rSCAN run on Cs4HfSnCl12 (space group R-3m, #166) finished: calculated E_g = 3.47 eV
GLLB-SC run on ZnZrI6 (space group R3), +4.5% shear strain between [11-20] and [1-100] finished: calculated E_g = 2.38 eV
PBE+D3(BJ) run on WReSe4 (space group P-6m2, #187) finished: unit-cell parameter a = 3.277 Å, unit-cell parameter c = 12.67 Å, crystal density = 9.669 g/cm3, mean nearest-neighbour (NN) spacing = 2.530 Å
PBEsol run on HfZrTi2O8 (space group Pm, #6), +1% uniaxial strain along [001] finished: mean atomic volume = 18.7 A^3/atom
MS2 run on BaCaW2S6 (space group P4/mmm), on the lattice of SrCaW2S6 (remark: doubtful) finished: near-Fermi-level density of states (DOS, window half-width ≈ 0.2 eV) = 0.308 states/eV per atom
PBEsol run on MnVAs2Br2 (space group Pm), at 0.5 GPa finished: maximum atom-resolved spin moment = 2.881 Bohr magnetons
SevenNet-l3i5+D3(BJ) (machine-learned potential) run on MoSSe (space group P-6m2), +0.5% uniaxial strain along [0001] (remark: without LO-TO splitting) finished: ω_max(Γ) = 462 cm⁻¹; vs experiment: MoSSe (P3m1): highest zone-centre phonon 442 cm⁻¹ (film, 1 layer, 10 K, Raman)
PBEsol run on HgZn2SeTe2 (space group P3m1, #156) finished: mean atomic volume = 28.2 A^3/atom